Calculated properties

crystal, symmetry, expt., functional, B0 [GPa]
barium manganese tantalate (Ba3MnTa2O9), #164, -, r2SCAN meta-GGA, 148
WMoO4, #65, -, r2SCAN+U, 234
Li2Co3NbO8, #186, -, r2SCAN+U, 184
Zr3AlO, #221, -, DFT (PBEsol), 147
L12 Mn3Ge, #221, "Mn3Ge (hexagonal kagome, antiferromagnetic, P63/mmc): bulk modulus 65.9 GPa (single crystal, 300 K, resonant ultrasound spectroscopy)", r2SCAN meta-GGA, 84
Na2PtS3, C2/m, -, r2SCAN+rVV10, 58
Pd5Se4, #14, -, r2SCAN meta-GGA, 110
Li2Ni3Zn4, #164, -, r2SCAN meta-GGA, 100
zircon-type samarium chromate(V), -, -, r2SCAN meta-GGA, 131
TlZn3GaO6, R3m, -, r2SCAN meta-GGA, 158
brownmillerite Sr2MnGaO5, -, -, r2SCAN meta-GGA, 127
Hg2NiTeO6, #148, -, r2SCAN+U, 154
BaIrIn4, Pmma, -, r2SCAN meta-GGA, 55
diamond (carbon), -, bulk modulus 440 GPa (diamond), r2SCAN meta-GGA, 451
La5Si3N9, Cmce, -, r2SCAN meta-GGA, 144
HoCu2In, Fm-3m, -, r2SCAN meta-GGA, 98